{"formula": "MgZnSSe", "sg": "P3m1", "case": "+3% biaxial strain in the (0001) plane, other dimensions held", "xc": "HSE06@PBE", "calculated band gap [eV]": 2.42}
{"formula": "CdS5SeZn5", "sg": "P3m1, No. 156", "xc": "PBE", "mean electron effective mass [electron masses]": 0.15}
{"formula": "ordered In0.5Ga0.5N", "sg": "P3m1, No. 156", "case": "+1.2% (0001) biaxial strain", "xc": "PBEsol", "lattice constant a [Å]": 3.394, "lattice constant c [Å]": 10.92, "density [g/cm³]": 6.478, "mean distance to the nearest neighbour [Å]": 2.017, "shortest distance from Ga to its first shell of neighbours [Å]": 1.928, "longest distance from Ga to its first shell of neighbours [Å]": 2.041}
{"formula": "2H β-gallium selenide", "case": "+0.8% (0001) biaxial strain", "xc": "PBE+D3(BJ)", "remark": "without LO-TO splitting", "highest zone-center phonon frequency [cm⁻¹]": 300, "measured": "unstrained GaSe (hexagonal layered (beta), P63/mmc): highest zone-centre phonon = 306.4 cm⁻¹ (single crystal, Raman scattering)"}